Computed values

crystal; space group; case; observed; theory; remark; result
PtPdSi2; Cc; -; -; PBE; -; "ρ 9.770 g/cm³; ⟨dNN⟩ 2.449 angstrom; unit-cell edge length a 7.106 angstrom; b 11.27 angstrom; c 7.032 angstrom; lattice parameter β (conventional cell) 120.3 deg"
RbYCdN2; Pm; -; -; PBEsol; -; "ρ 4.384 g/cm³; ⟨dNN⟩ 2.341 angstrom"
alpha-tantalum metal; -; under biaxial strain of -1% in the (001) plane; unstrained Ta (Im-3m): density 16.6 g/cm³ (bulk); PBE; -; "ρ 16.58 g/cm³; ⟨dNN⟩ 2.866 angstrom; distance from tantalum to the closest atom in its first coordination shell 2.866 angstrom; longest center-to-vertex distance in the Ta coordination polyhedron 2.866 angstrom; out-of-plane strain normal to (001) 1.186 %"
ordered In0.5Al0.5N; R-3m; -; -; PBEsol; -; "ρ 6.763 g/cm³; ⟨dNN⟩ 2.155 angstrom; unit-cell edge length a 3.075 angstrom; c 30.55 angstrom; average distance from the In site to its 6 nearest neighbors 2.273 angstrom"
MnPd; Pm-3m; -; a = 3.16 Å (β, CsCl type, approximate); LDA; not the ground state; "ρ 9.646 g/cm³; ⟨dNN⟩ 2.623 angstrom; unit-cell edge length a 3.029 angstrom; average distance from the Pd site to its 8 nearest neighbors 2.623 angstrom"
Al6PAs5; P3m1; -; -; LDA; -; "ρ 3.574 g/cm³; ⟨dNN⟩ 2.416 angstrom; unit-cell edge length a 3.962 angstrom; c 19.40 angstrom; average distance from the Al site to its 4 nearest neighbors 2.426 angstrom"
W2TaReS8; P-6m2; -; -; PBE+D3(BJ); -; "ρ 7.758 g/cm³; ⟨dNN⟩ 2.417 angstrom; unit-cell edge length a 3.206 angstrom; c 23.84 angstrom; average distance from the Ta site to its 6 nearest neighbors 2.446 angstrom"
W2TeO9; Imma; ordering with Imma symmetry, 44% of pairs unlike; -; PBE; -; "ρ 5.840 g/cm³; ⟨dNN⟩ 1.906 angstrom; unit-cell edge length a 7.392 angstrom; b 7.653 angstrom; c 12.85 angstrom"
GeTiO4; P312; -; -; r2SCAN; -; "ρ 2.423 g/cm³; ⟨dNN⟩ 1.752 angstrom; unit-cell edge length a 5.568 angstrom; c 9.421 angstrom; average distance from the Ti site to its 4 nearest neighbors 1.807 angstrom"
Hf2GeSiO8; P3m1; -; -; PBEsol; -; "ρ 3.442 g/cm³; ⟨dNN⟩ 1.759 angstrom; unit-cell edge length a 5.672 angstrom; c 10.14 angstrom; average distance from the Hf site to its 4 nearest neighbors 1.906 angstrom"
MoRu; P4/mmm; -; -; PBEsol; -; "ρ 11.40 g/cm³; ⟨dNN⟩ 2.719 angstrom; unit-cell edge length a 2.744 angstrom; c 3.810 angstrom; average distance from the Ru site to its 12 nearest neighbors 2.727 angstrom"
PtCu3; P4/mmm; -; -; PBEsol; -; "ρ 12.96 g/cm³; ⟨dNN⟩ 2.502 angstrom; unit-cell edge length a 2.766 angstrom; c 6.459 angstrom; average distance from the Pt site to its 12 nearest neighbors 2.661 angstrom"
Ga3NAs2; I-4m2; -; -; PBEsol; -; "ρ 5.631 g/cm³; ⟨dNN⟩ 2.243 angstrom; unit-cell edge length a 3.749 angstrom; c 15.65 angstrom; mean radius of the first coordination shell around the gallium site 2.243 angstrom"
AgAu6Sn5; P3m1; -; -; PBEsol; -; "ρ 12.37 g/cm³; ⟨dNN⟩ 2.845 angstrom; unit-cell edge length a 3.342 angstrom; c 26.13 angstrom; average distance from the Sn site to its 12 nearest neighbors 3.201 angstrom"
InAl5Sb6; P31m; -; -; PBE; -; "ρ 4.354 g/cm³; ⟨dNN⟩ 2.708 angstrom; unit-cell edge length a 7.686 angstrom; c 7.307 angstrom; mean radius of the first coordination shell around the antimony site 2.720 angstrom"
Au2Pb; Fd-3m; +1.2% biaxial strain in the (110) plane; -; r2SCAN; -; "ρ 15.18 g/cm³; ⟨dNN⟩ 2.992 angstrom; distance from gold to the closest atom in its first coordination shell 2.806 angstrom; longest center-to-vertex distance in the Au coordination polyhedron 2.879 angstrom; out-of-plane strain normal to (110) -1.385 %"
Ni2MnIn; Pm-3m; -; -; PBE; -; "ρ 8.539 g/cm³; ⟨dNN⟩ 2.541 angstrom; unit-cell edge length a 6.067 angstrom"
YSb; F-43m; -; YSb (Fm-3m): density 5.97 g/cm³ (298 K); r2SCAN; -; "ρ 4.186 g/cm³; ⟨dNN⟩ 3.005 angstrom; unit-cell edge length a 6.940 angstrom; smallest separation between any yttrium atom and another atom 3.005 angstrom"
MnP-type palladium monosilicide; -; -; density 7.69 g/cm³, a = 5.65, b = 3.4, c = 6.15 Å (powder, X-ray diffraction, on the paper's own axes); PBEsol; -; "ρ 7.681 g/cm³; ⟨dNN⟩ 2.434 angstrom; unit-cell edge length a 5.587 angstrom; b 3.419 angstrom; c 6.088 angstrom; average distance from the Pd site to its 10 nearest neighbors 2.653 angstrom"
Re2AgGa; P4/mmm; -; -; r2SCAN; -; "ρ 15.27 g/cm³; ⟨dNN⟩ 2.634 angstrom; unit-cell edge length a 2.995 angstrom; c 6.668 angstrom; average distance from the Ga site to its 8 nearest neighbors 2.568 angstrom"
ordered InP0.5As0.5; P3m1; -; -; PBE; -; "ρ 4.974 g/cm³; ⟨dNN⟩ 2.610 angstrom; unit-cell edge length a 4.285 angstrom; c 7.044 angstrom; average distance from the In site to its 4 nearest neighbors 2.630 angstrom"
Pd2Si3; P-3m1; -; -; PBE; -; "ρ 6.153 g/cm³; ⟨dNN⟩ 2.488 angstrom; unit-cell edge length a 4.016 angstrom; c 5.739 angstrom; average distance from the Pd site to its 7 nearest neighbors 2.543 angstrom"
cubic strontium magnesium molybdate; -; -; -; PBEsol; -; "ρ 5.323 g/cm³; ⟨dNN⟩ 2.094 angstrom; unit-cell edge length a 7.876 angstrom; average distance from the Mg site to its 6 nearest neighbors 2.032 angstrom"
CSi3; P3m1; -; -; PBE; -; "ρ 2.694 g/cm³; ⟨dNN⟩ 2.033 angstrom; unit-cell edge length a 3.405 angstrom; c 5.910 angstrom; average distance from the C site to its 4 nearest neighbors 2.010 angstrom"
Ga2AlB3As6; P3m1; -; -; PBE+D3(BJ); -; "ρ 5.520 g/cm³; ⟨dNN⟩ 2.236 angstrom; unit-cell edge length a 3.418 angstrom; c 19.27 angstrom; mean radius of the first coordination shell around the arsenic site 2.421 angstrom"
half-Heusler ScPdSb; -; under biaxial strain of +2.25% in the (110) plane; -; PBEsol; -; "ρ 7.096 g/cm³; ⟨dNN⟩ 2.725 angstrom; distance from scandium to the closest atom in its first coordination shell 2.721 angstrom; longest center-to-vertex distance in the Sc coordination polyhedron 2.777 angstrom; out-of-plane strain normal to (110) -1.826 %"
SrTe2; Pa-3; -; -; PBE; -; "ρ 4.538 g/cm³; ⟨dNN⟩ 2.985 angstrom; unit-cell edge length a 7.946 angstrom; average distance from the Sr site to its 6 nearest neighbors 3.366 angstrom"
δ-V2O5; C2/c; -; "a = 11.964, b = 4.699, c = 5.325 Å (powder, on the paper's own axes); V2O5 (orthorhombic, Pmmn): density 3.35 g/cm³ (theoretical density)"; PBE; -; "ρ 4.067 g/cm³; ⟨dNN⟩ 1.707 angstrom; unit-cell edge length a 11.97 angstrom; b 4.702 angstrom; c 5.425 angstrom; lattice parameter β (conventional cell) 103.3 deg"
cobalt disilicide (CoSi2); P4/mmm; -; CoSi2 (Fm-3m): density 4.9 g/cm³ (300 K); PBEsol; -; "ρ 5.174 g/cm³; ⟨dNN⟩ 2.335 angstrom; unit-cell edge length a 2.696 angstrom; c 5.084 angstrom; average distance from the Co site to its 8 nearest neighbors 2.352 angstrom"
Mg4SeTe3; P-4m2; -; -; PBEsol; -; "ρ 3.692 g/cm³; ⟨dNN⟩ 2.714 angstrom; unit-cell edge length a 4.477 angstrom; c 12.55 angstrom; average distance from the Mg site to its 4 nearest neighbors 2.735 angstrom"
Ag2TaNbO6; Amm2; -; -; PBEsol; -; "ρ 5.824 g/cm³; ⟨dNN⟩ 1.954 angstrom; unit-cell edge length a 5.622 angstrom; b 7.028 angstrom; c 8.450 angstrom; average distance from the Ag site to its 4 nearest neighbors 2.290 angstrom"
fluorite-type AuIn2; -; -; density 10.3 g/cm³, a = 6.51 Å (CaF2 type); PBEsol; -; "ρ 10.15 g/cm³; ⟨dNN⟩ 2.830 angstrom; unit-cell edge length a 6.536 angstrom; average distance from the In site to its 4 nearest neighbors 2.830 angstrom"